Calculated properties

Compound, Symmetry, Method, Result, experimental value
WGe2 (tungsten digermanide), "I4/mmm, #139", r2SCAN, ΔE_f 0.13 eV/atom, -
thorium niobium nitride (ThNbN3), "Pm-3m, #221", r2SCAN, mean atomic volume 13.2 Å³/atom, -
YAl2SbS6, "Pm, #6", DD-r2SCANH with spin-orbit coupling, minimum direct energy gap less the fundamental gap with the dielectric-dependent hybrid DD-r²SCANH 0.38 eV, -
intermetallic NbNiGa, "Cmcm, #63", r2SCAN, density 8.80 g/cm3; E_coh per atom 5.06 eV/atom; density of states at the Fermi level 0.64 per eV per atom, -
CsICl2 (cesium dichloroiodide), "Pnma, #62", r2SCAN+rVV10, mean atomic volume 35.5 Å³/atom, CsICl2 (R-3m): volume = 35.27 Å³/atom (diffraction)
rubidium potassium palladium telluride (RbKPdTe2), "Pmmn, #59", r2SCAN+rVV10, density 4.86 g/cm3; decomposition energy ΔE_d (compound minus competing phases) 1 meV/atom; E_coh per atom 3.17 eV/atom, -
CsCl-type CsI, Pm-3m, r2SCAN+rVV10, ΔE_f -1.80 eV/atom, "formation enthalpy = -336.7 kJ/mol, or -1.745 eV/atom (B2, 298 K)"
ScNiP, F-43m, derived from perturbation theory for the dielectric response (r2SCAN), highest principal index of refraction 3.89; ⟨Z*⟩(Ni) -2.53 e, -